Q: What does HSE06 give for NiSiGe in Pmn21 (remark: without LO-TO splitting)?
A: The top optical phonon is 388 cm⁻¹.

Task: estimate the evGW0@r²SCAN result for NaGeSb in P63mc (+2% biaxial strain in the (0001) plane, other dimensions held).
Answer: theoretical smallest direct gap 0.592 eV

Q: What does LDA give for NbIrAl2 in P4/mmm?
A: The elastic constant C13 is 153.2 GPa, the elastic constant C33 is 240.0 GPa, the elastic constant C44 is 137.0 GPa, the Poisson's ratio (Hill average) is 0.286, the longitudinal speed of sound in a polycrystal is 5.816 km/s and the transverse speed of sound in a polycrystal is 3.183 km/s.

Task: estimate the AFQMC result for ordered AlTe0.25S0.75 in Cm.
Answer: cohesive energy 4.110 eV/atom

Q: What does sX-LDA give for tetradymite-type Sb2SeTe2 (+2.25% shear strain between [1-100] and [0001]) (remark: doubtful: the gap is so narrow that the bands may be crossed or inverted)?
A: The theoretical band gap is 0.0 eV.
Experimentally, unstrained Sb2SeTe2 (R-3m) has a band gap of 0.34 eV (296 K, optical transmission).

Task: estimate the PET-OMat-S (machine-learned potential) result for HfTiVN3 in P3m1 (+0.8% biaxial strain in the (0001) plane).
Answer: volume 10 Å³ per atom

Q: What does r2SCAN give for Li2ScTlS2Se2 in P1 (-0.75% uniaxial strain along [010])?
A: The lowest optical phonon at the zone centre (negative if imaginary) is 63.22 cm⁻¹.

Q: What does PET-OMat-S (machine-learned potential) give for ordered Cd0.5Zn0.5Ag in C2/m (remark: doubtful: it relaxed to a cell whose proportions differ from the given one's by over 8%)?
A: The highest zone-centre vibration of the computed cell is 159.7 cm⁻¹.